Computed values

When AgBaF6 (space group No. 166) is calculated with PET-MAD-S 1.6 (machine-learned potential), the average volume per atom is 14.7 Å³/atom.
When PbLi2GeS4 (space group No. 121) is calculated with r²SCAN, the average volume per atom is 20.9 Å³/atom.
We ran r²SCAN on InLuRb2I6 (space group No. 225) and found that its average volume per atom is 49.0 Å³/atom.
When Hg2STe (space group No. 160) is calculated with r²SCAN, the average volume per atom is 30.7 Å³/atom.
When Au3RhMn4 (space group No. 139) is calculated with SevenNet-0 (machine-learned potential) (remark: not the ground state), the average volume per atom is 16.1 Å³/atom.
When InSc3O (space group No. 47) is calculated with MS2, the average volume per atom is 18.0 Å³/atom.
When wurtzite-kesterite ZnCu2SiS4 (under biaxial strain of -0.75% in the (001) plane) is calculated with r²SCAN, the average volume per atom is 17.8 Å³/atom. Experimentally, unstrained ZnCu2SiS4 (Pmn21) has a volume of 18.26 Å³/atom (296 K, diffraction).
When PH2F3 (space group Cmcm) (at 1 GPa) is calculated with optB88-vdW, the average volume per atom is 10.4 Å³/atom.
We ran r²SCAN on RuZr2Si2 (space group No. 71) ([001] axis strained uniaxially by -1%) and found that its average volume per atom is 16.6 Å³/atom.
We ran r²SCAN on Ag3SbO4 (space group No. 218) ([110] axis strained uniaxially by +1%) and found that its average volume per atom is 15.4 Å³/atom.
When Fe5W3 (space group No. 123) is calculated with r²SCAN, the average volume per atom is 13.1 Å³/atom.
We ran r²SCAN on Al5GaP5As (space group No. 8) (external pressure of 2 GPa) and found that its average volume per atom is 20.4 Å³/atom.
When ZnMg2O3 (space group No. 139) ([001] axis strained uniaxially by -1.6%) is calculated with PET-OMat-S+D3(BJ) (machine-learned potential), the average volume per atom is 9.5 Å³/atom.
When Cu2NiSc3 (space group No. 65) (under biaxial strain of -3% in the (001) plane) is calculated with HSE06, the average volume per atom is 16.3 Å³/atom.
We ran r²SCAN0 on Ag2O3 (space group No. 43) (under biaxial strain of -2% in the (100) plane) and found that its average volume per atom is 11.9 Å³/atom. Experiment gives unstrained Ag2O3 (Fdd2) a volume of 12.36 Å³/atom (diffraction).
When Cs4AuAgAs2 (space group C2/m) is calculated with AM05, the average volume per atom is 36.4 Å³/atom.
When CsHg2InSe4 (space group I222) is calculated with vdW-DF3-opt2, the average volume per atom is 33.3 Å³/atom.
We ran r²SCAN+rVV10 on Si3Ni2 (space group No. 139) and found that its average volume per atom is 11.9 Å³/atom.
When MoSi (space group P4/nmm) is calculated with r²SCAN-L, the average volume per atom is 14.1 Å³/atom.
We ran HSE06 on In3CuP2S2 (space group No. 115) and found that its average volume per atom is 23.6 Å³/atom.
We ran HSE06 on SnPbSSe (space group No. 160) (under biaxial strain of +2.4% in the (0001) plane) and found that its average volume per atom is 27.6 Å³/atom.
We ran HISS+SOC on MgCa2Ba (space group No. 123) and found that its average volume per atom is 43.7 Å³/atom.
We ran vdW-DF on TaSi (space group No. 187) and found that its average volume per atom is 16.6 Å³/atom.
When Al3Ga2ZnMg3 (space group No. 189) is calculated with GGA-PBEsol, the average volume per atom is 17.9 Å³/atom.
When Ga2Pt4Ca3Sr (space group No. 5) is calculated with r²SCAN, the average volume per atom is 21.8 Å³/atom.
We ran MS-PBEl on MgCdO2 (space group I-42d) (at 12 GPa) and found that its average volume per atom is 12.1 Å³/atom.
When LiAgTe (space group F-43m) is calculated with MACE-MPA-0 (machine-learned potential), the average volume per atom is 23.6 Å³/atom.
We ran HSE06 on InTe-II (under biaxial strain of -2.4% in the (111) plane) (remark: doubtful: the k-mesh, or the interpolation on it, may be too coarse) and found that its average volume per atom is 29.5 Å³/atom. Experiment gives unstrained InTe (Fm-3m) a volume of 29.22 Å³/atom (diffraction).
When Sn2Mg2GeO8 (space group No. 5) is calculated with GGA-PBEsol, the average volume per atom is 11.8 Å³/atom.
When GaSb is calculated with BLYP, the average volume per atom is 32.1 Å³/atom.
We ran GAM on MoVGe4 (space group No. 12) and found that its average volume per atom is 14.4 Å³/atom.
We ran GGA-PBEsol on GeSn3 (space group No. 122) and found that its average volume per atom is 31.6 Å³/atom.